DFT results

SevenNet-0 (machine-learned potential) gives Al<sub>2</sub>Co<sub>4</sub>CrFe (No. 166) a bulk elastic modulus of 183 GPa.
optB88-vdW predicts that AsCsO<sub>4</sub>Rb<sub>2</sub> (No. 121) has a volume of 22.0 Å^3/atom.
As measured, unstrained S (Pnnm) has a volume of 26.05 Å³/atom (diffraction). r2SCAN+D3(BJ) predicts that cyclododecasulfur (S) (+2.4% biaxial strain in the (010) plane) has a volume of 26.6 Å^3/atom.
GGA-PBEsol gives O<sub>7</sub>Sc<sub>2</sub>Sr<sub>3</sub> (No. 139) (+0.75% biaxial strain in the (001) plane) a volume of 14.4 Å^3/atom.
GGA-PBEsol gives SbSe<sub>3</sub>Y (No. 9) a volume of 25.3 Å^3/atom.
GGA-PBEsol predicts that Au<sub>3</sub>Cu<sub>7</sub> (No. 12) (-1.2% uniaxial strain along [100]) has a calculated band gap of 0.00 eV.
rSCAN predicts that Te<sub>2</sub>V (No. 186) has a magnetization M of 0.45 μB/atom.
LDA predicts that C5H5NS3 (P-1) (remark: doubtful: it includes the strain energy of another functional's geometry) has an E<sub>f</sub> of 0.00 eV per atom.
PBEsol+SOC predicts that TiC (P-6m2) (on the lattice of MoC) has a mean density of states in a window of roughly ±0.2 eV centred on E<sub>F</sub> of 0.217 states/eV per atom.
DD-RSH-CAM gives ordered Cd<sub>2</sub>Sn<sub>0.5</sub>Si<sub>0.5</sub>O<sub>4</sub> (No. 156) a calculated direct gap E<sub>g</sub>,dir of 3.499 eV.
GGA-PBEsol gives ordered Ta<sub>0.5</sub>Nb<sub>1.5</sub>PtSi<sub>2</sub> (No. 8) an E<sub>f</sub> of -0.77 eV per atom.
MACE-MPA-0 (machine-learned potential) gives Ca3NdPd4 (P4/mmm) a bulk elastic modulus of 58 GPa.
QSGW predicts that F<sub>6</sub>NO<sub>2</sub>P (No. 12) (at 2 GPa) has a calculated direct gap E<sub>g</sub>,dir of 11.48 eV.
PET-OMat-S (machine-learned potential) gives CuAsTe (Pbcn) a VRH shear modulus G of 20.03 GPa, a Young's modulus E in the Hill approximation of 53.44 GPa, a polycrystalline Poisson's ratio ν (Hill average) of 0.334, a v<sub>L</sub> (polycrystal) of 3.721 km/s, a shear sound speed (polycrystalline) of 1.857 km/s and a θ<sub>D</sub>^el of 211.1 K.
GGA-PBEsol predicts that C<sub>4</sub>Nb<sub>2</sub>TaTi (No. 10) (+2.4% shear strain between [100] and [010]) has a mean density of states in a window of roughly ±0.2 eV centred on E<sub>F</sub> of 0.335 states/eV per atom, a strain energy of 4.121 meV/atom and a shear stress of 5.229 GPa.
rev-vdW-DF2 predicts that B2S2O9 (C2) (+1% biaxial strain in the (001) plane) has a conduction-band effective mass of 0.68 m₀.
PET-OMat-S (machine-learned potential) predicts that ordered HgGe<sub>0.5</sub>Si<sub>0.5</sub>P<sub>2</sub> (No. 82) has a volume of 22.4 Å^3/atom.
HSE gives As<sub>3</sub>N<sub>5</sub> (No. 15) a calculated direct gap E<sub>g</sub>,dir of 3.441 eV.
r²SCAN predicts that Cu<sub>2</sub>H<sub>4</sub>RbTl (No. 216) has an E<sub>f</sub> of 0.03 eV per atom.
HSE gives La<sub>3</sub>Mg<sub>2</sub>O<sub>8</sub>Y (No. 38) a calculated band gap of 4.04 eV.
SevenNet-l3i5 (machine-learned potential) gives NiSe<sub>4</sub>W (No. 13) (+0.75% uniaxial strain along [100]) a volume of 19.3 Å^3/atom.
HSE gives Ba3Fe2O5 (Immm) a maximum spin magnetic moment on a single atom of 3.655 μ_B.
r²SCAN gives Ca<sub>2</sub>O<sub>6</sub>Sc<sub>3</sub> (No. 12) a ⟨d⟩ from the O site to its 5 NNs of 2.248 Å.
r²SCAN gives YRh2P2 (P4/nmm) a unit-cell parameter a of 4.100 Å, a lattice parameter c of 9.455 Å, a crystal density of 7.453 g cm⁻³ and a mean nearest-neighbor separation of 2.494 Å.
r²SCAN gives NbMoCo (Cm) (I4mm order) a calculated band gap of 0.00 eV.
HSE gives Al<sub>3</sub>PtTi<sub>2</sub> (No. 166) a calculated band gap of 0.00 eV.
LDA gives Bi<sub>3</sub>La<sub>6</sub>PTe<sub>2</sub> (No. 12) (remark: doubtful: it includes the strain energy of another functional's geometry) an E<sub>f</sub> of -1.36 eV per atom.
HSE gives AgGdOS (No. 129) a θ<sub>D</sub>^el of 281.3 K.
GGA-PBEsol predicts that CoFeGa<sub>2</sub>Mo<sub>2</sub>V<sub>2</sub> (No. 115) has a volume of 13.1 Å^3/atom.
GW (G0W0@HSE06) predicts that Br<sub>3</sub>IMgRb<sub>2</sub> (No. 71) (at 1.5 GPa) has a calculated direct gap E<sub>g</sub>,dir of 6.498 eV.
LDA gives Ta3NbC4 (Fmm2) a mean density of states in a window of roughly ±0.2 eV centred on E<sub>F</sub> of 0.830 states/eV per atom.
r²SCAN predicts that AlLaZn (No. 186) (+3.38% shear strain between [11-20] and [1-100]) has a mean nearest-neighbor separation of 2.814 Å, a shortest Zn–X distance (X in the first shell) of 2.661 Å and a distance from Zn to its farthest first-shell neighbor of 2.758 Å.